Calculations on InGa3N4 [Pmn21] with HSE06 yield a computed Eg^dir of 2.38 eV, a density of 6.42 g cm⁻³ and an energy relative to the most stable decomposition products of 37 meV per atom. Experimentally, InGa3N4 (alloy, P63mc) has a band gap of 2.55 eV (film, 105 nm, 295 K, optical transmission). With HSEsol, we obtain for tetragonal NaInTe2 [I4/mcm] a computed Eg^dir of 1.54 eV, a density of 5.39 g cm⁻³ and an energy relative to the most stable decomposition products of -38 meV per atom. Calculations on trigonal Ni2P2O7 [P-31m] with HSE06 yield a computed Eg^dir of 5.44 eV. With HSE06, we obtain for cubic LiScSi [F-43m] a computed Eg^dir of 1.26 eV. With HSE06, we obtain for orthorhombic AgSH [Aem2] a computed Eg^dir of 3.24 eV. Calculations on tetragonal TlInS2 [I-42d] with r2SCANh yield a computed Eg^dir of 3.29 eV, a density of 5.58 g cm⁻³ and an energy relative to the most stable decomposition products of 37 meV per atom. Experiment gives TlInS2 (layered, C2/c) a smallest direct gap of 2.58 eV (10 K, absorption and reflection spectroscopy). With HSE06, we obtain for orthorhombic Tl2Au4Se3 [Pmmn] a computed Eg^dir of 1.52 eV. Calculations on trigonal KAlTiO4 [P31c] with HSE06 yield a computed Eg^dir of 6.02 eV. With HSE06, we obtain for Ca2SCl2 [P-3m1] a computed Eg^dir of 5.38 eV. Calculations on monoclinic RaBaPb [Pm] with HSE06 yield a computed Eg^dir of 0.19 eV. Calculations on rhombohedral Mn6As2Se3 [R3m] with HSE06 yield a computed Eg^dir of 1.90 eV. With HSE06, we obtain for monoclinic CsSr2ReO6 [Pc] a computed Eg^dir of 3.47 eV.